Simulation summary

At the DFT-PBEsol level, Pt7Rh3 (P3m1) shows a crystallographic density Dx of 18.95 g/cm3, an average nearest-neighbor distance of 2.700 Å, a unit-cell parameter a of 2.716 Å, a cell length c of 22.96 Å and a Pt-site bond length averaged over the 12 nearest neighbours of 2.764 Å.
According to DFT-PBEsol, ZrTaC2 (R-3m) has a crystallographic density Dx of 10.45 g/cm3, an average nearest-neighbor distance of 2.254 Å, a unit-cell parameter a of 3.210 Å and a Zr-site bond length averaged over the 6 nearest neighbours of 2.317 Å.
When unstrained SrTiO3 (Pm-3m) is measured, the density is 5.13 g/cm³ (synthetic). According to DFT-PBEsol, cubic perovskite STO (ε_[110] = +1.2%, uniaxial) has a crystallographic density Dx of 5.120 g/cm3, an average nearest-neighbor distance of 2.109 Å, a minimum first-shell distance around Sr of 2.746 Å, a maximum first-shell bond length around strontium of 2.788 Å and an average transverse strain of -0.280 %.
According to DFT-PBEsol, PtCoNi2B2 (Fmm2) has a crystallographic density Dx of 11.58 g/cm3, an average nearest-neighbor distance of 2.146 Å, a unit-cell parameter a of 4.357 Å, a unit-cell edge length b of 7.155 Å, a cell length c of 7.233 Å and a Pt-site bond length averaged over the 15 nearest neighbours of 2.533 Å.
At the DFT-PBEsol level, SrNbO3 (Imma) shows a crystallographic density Dx of 5.878 g/cm3, an average nearest-neighbor distance of 2.137 Å, a unit-cell parameter a of 5.668 Å, a unit-cell edge length b of 8.005 Å, a cell length c of 5.692 Å and a minimum nearest-neighbour distance for Nb of 2.015 Å.
In the lab, GeSb2Te4 (stable, layered, R-3m) shows a density of 6.467 g/cm³ (calculated from lattice parameters). According to DFT-PBEsol, GeSb2Te4 (GST124) (I-4m2) has a crystallographic density Dx of 6.391 g/cm3, an average nearest-neighbor distance of 2.966 Å, a unit-cell parameter a of 6.018 Å, a cell length c of 11.86 Å and an average first-shell bond length around the Te site of 3.005 Å.
At the DFT-PBEsol level, Y2ScAlO6 (P4/mmm) shows a crystallographic density Dx of 5.090 g/cm3, an average nearest-neighbor distance of 2.028 Å, a unit-cell parameter a of 3.856 Å, a cell length c of 7.587 Å and an Y-site bond length averaged over the 12 nearest neighbours of 2.712 Å.
At the DFT-r2SCAN level, H2TiTeO6 (R-3) shows a crystallographic density Dx of 5.405 g/cm3, an average nearest-neighbor distance of 1.544 Å, a unit-cell parameter a of 4.571 Å, a cell length c of 13.93 Å and a Ti-site bond length averaged over the 6 nearest neighbours of 1.968 Å.
According to DFT-PBE, TiW2NbO8 (Pmmm) has a crystallographic density Dx of 7.731 g/cm3, an average nearest-neighbor distance of 1.990 Å, a unit-cell parameter a of 2.831 Å, a unit-cell edge length b of 6.894 Å, a cell length c of 7.005 Å and a W-site bond length averaged over the 6 nearest neighbours of 2.019 Å.
At the DFT-PBEsol level, ordered Ge2.5Si0.5N4 (F-43m) (biaxial ε∥ = -2%, (001) plane) shows a crystallographic density Dx of 6.317 g/cm3, an average nearest-neighbor distance of 1.864 Å, a minimum first-shell distance around N of 1.799 Å, a maximum first-shell bond length around nitrogen of 2.033 Å and an out-of-plane strain ε⊥ for the (001) orientation of 1.662 %.
According to DFT-PBEsol, perovskite Ti3AlN (biaxial ε∥ = -0.75%, (001) plane) has a crystallographic density Dx of 4.496 g/cm3, an average nearest-neighbor distance of 2.206 Å, a minimum first-shell distance around N of 2.030 Å, a maximum first-shell bond length around nitrogen of 2.067 Å and an out-of-plane strain ε⊥ for the (001) orientation of 1.047 %.
At the DFT-PBE level, NiAuIn (P63/mmc) shows a crystallographic density Dx of 11.91 g/cm3, an average nearest-neighbor distance of 2.710 Å, a unit-cell parameter a of 4.601 Å, a cell length c of 5.631 Å and an Au-site bond length averaged over the 11 nearest neighbours of 2.876 Å.
At the DFT-r2SCAN level, Hf3Si3P8 (C2) shows a crystallographic density Dx of 5.141 g/cm3, an average nearest-neighbor distance of 2.336 Å, a unit-cell parameter a of 11.32 Å, a unit-cell edge length b of 8.578 Å, a cell length c of 7.604 Å and a conventional unit cell angle β of 130.6 deg.
At the DFT-PBEsol level, Eu2PtAu (Fm-3m) (+1.2% biaxial strain in the (001) plane) shows a crystallographic density Dx of 12.53 g/cm3, an average nearest-neighbor distance of 3.106 Å, a minimum first-shell distance around Au of 3.106 Å, a maximum first-shell bond length around gold of 3.106 Å and an out-of-plane strain ε⊥ for the (001) orientation of -1.454 %.
At the DFT-PBEsol level, Cs2Pb2F3Br3 (Pmm2) shows a crystallographic density Dx of 5.189 g/cm3, an average nearest-neighbor distance of 2.699 Å, a unit-cell parameter a of 5.124 Å, a unit-cell edge length b of 7.469 Å, a cell length c of 8.169 Å and a F-site bond length averaged over the 2 nearest neighbours of 2.458 Å.
As measured, CaMoO3 (perovskite type, Pnma) has a density of 5.171 g/cm³ (X-ray cell volume). According to DFT-PBEsol, cubic perovskite CaMoO3 (Pm-3m) has a crystallographic density Dx of 5.109 g/cm3, an average nearest-neighbor distance of 2.117 Å, a unit-cell parameter a of 3.911 Å and a Ca-site bond length averaged over the 12 nearest neighbours of 2.765 Å.
According to DFT-r2SCAN, PbGe4Si7 (Cm) has a crystallographic density Dx of 4.307 g/cm3, an average nearest-neighbor distance of 2.395 Å, a unit-cell parameter a of 14.78 Å, a unit-cell edge length b of 3.959 Å, a cell length c of 9.518 Å and a conventional unit cell angle β of 106.1 deg.
At the DFT-PBEsol level, ordered MgS0.5Se0.5 (P-4m2) shows a crystallographic density Dx of 2.730 g/cm3, an average nearest-neighbor distance of 2.486 Å, a unit-cell parameter a of 4.098 Å, a cell length c of 5.783 Å and a Mg-site bond length averaged over the 4 nearest neighbours of 2.508 Å.
When MnZrF6 (Fm-3m) is measured, the density is 3.177 g/cm³ (cubic, ordered ReO3 type, X-ray density) and a = 8.177 Å (300 K, powder X-ray diffraction). At the DFT-PBE level, cubic MnZrF6 (Fm-3m) shows a crystallographic density Dx of 3.012 g/cm3, an average nearest-neighbor distance of 2.039 Å, a unit-cell parameter a of 8.309 Å and a Mn-site bond length averaged over the 6 nearest neighbours of 2.128 Å.
At the DFT-PBEsol level, Pb2Si3 (Cm) shows a crystallographic density Dx of 6.102 g/cm3, an average nearest-neighbor distance of 2.498 Å, a unit-cell parameter a of 21.99 Å, a unit-cell edge length b of 4.241 Å, a cell length c of 6.043 Å and a conventional unit cell angle β of 105.6 deg.
At the PBE+D3(BJ) level, KHg3O2 (Pmma) shows a crystallographic density Dx of 7.025 g/cm3, an average nearest-neighbor distance of 2.375 Å, a unit-cell parameter a of 8.022 Å, a cell length c of 5.801 Å and a K-site bond length averaged over the 2 nearest neighbours of 2.517 Å.
According to DFT-PBEsol, Ge5OSe4 (I4/mmm) has a crystallographic density Dx of 5.756 g/cm3, an average nearest-neighbor distance of 2.501 Å, a unit-cell parameter a of 3.865 Å, a cell length c of 26.85 Å and an average first-shell bond length around the Ge site of 2.663 Å.
According to DFT-PBEsol, Sr2Mn2ZnAs3 (I4mm) (remark: not the ground state) has a crystallographic density Dx of 5.567 g/cm3, an average nearest-neighbor distance of 2.699 Å, a unit-cell parameter a of 3.953 Å, a cell length c of 21.96 Å and an average first-shell bond length around the As site of 2.861 Å.
In the lab, unstrained SrHfO3 (perovskite) shows a density of 7.74 g/cm³ (from unit-cell volume). At the DFT-PBE level, cubic strontium hafnate (Pm-3m) (ε_[110] = +1.6%, uniaxial) shows a crystallographic density Dx of 7.303 g/cm3, an average nearest-neighbor distance of 2.239 Å, a minimum first-shell distance around O of 2.065 Å, a maximum first-shell bond length around oxygen of 2.080 Å and an average transverse strain of -0.412 %.
According to DFT-PBEsol, InGa5P3Sb3 (Cm) has a crystallographic density Dx of 5.118 g/cm3, an average nearest-neighbor distance of 2.447 Å, a unit-cell parameter a of 15.39 Å, a unit-cell edge length b of 4.125 Å, a cell length c of 9.789 Å and a conventional unit cell angle β of 105.7 deg.
At the DFT-PBE level, MnFe6Co (I4/mmm) shows a crystallographic density Dx of 8.182 g/cm3 and an average nearest-neighbor distance of 2.455 Å.
When FeGa3 (P42/mnm) is measured, a = 6.263, c = 6.555 Å (diffraction). At the DFT-PBEsol level, FeGa3 (P42/mnm) shows a crystallographic density Dx of 7.067 g/cm3, an average nearest-neighbor distance of 2.356 Å, a unit-cell parameter a of 6.200 Å, a cell length c of 6.479 Å and a Fe-site bond length averaged over the 8 nearest neighbours of 2.414 Å.
According to DFT-PBEsol, OsCo (Pm-3m) has a crystallographic density Dx of 17.00 g/cm3, an average nearest-neighbor distance of 2.510 Å, a unit-cell parameter a of 2.898 Å and an Os-site bond length averaged over the 8 nearest neighbours of 2.510 Å.
According to DFT-r2SCAN, MgSc2HfO6 (P-3m1) has a crystallographic density Dx of 5.309 g/cm3, an average nearest-neighbor distance of 2.028 Å, a unit-cell parameter a of 3.435 Å, a cell length c of 11.90 Å and an average first-shell bond length around the Sc site of 1.889 Å.
According to DFT-r2SCAN, HfNbTi2O8 (Cmmm) has a crystallographic density Dx of 6.034 g/cm3, an average nearest-neighbor distance of 1.994 Å, a unit-cell parameter a of 6.634 Å, a unit-cell edge length b of 6.676 Å, a cell length c of 6.153 Å and a Nb-site bond length averaged over the 6 nearest neighbours of 2.003 Å.
In experiments on In2S3 (I41/amd), the density is 4.63 g/cm³. According to DFT-PBE, In2S3 (indium(III) sulfide) (Cc) has a crystallographic density Dx of 3.856 g/cm3, an average nearest-neighbor distance of 2.463 Å, a unit-cell parameter a of 12.19 Å, a unit-cell edge length b of 7.047 Å, a cell length c of 7.666 Å and a conventional unit cell angle β of 121.5 deg.
According to rev-vdW-DF2, ScBN2 (P-3m1) has a crystallographic density Dx of 3.514 g/cm3, an average nearest-neighbor distance of 1.839 Å, a unit-cell parameter a of 2.931 Å, a cell length c of 10.64 Å and a Sc-site bond length averaged over the 3 nearest neighbours of 1.922 Å.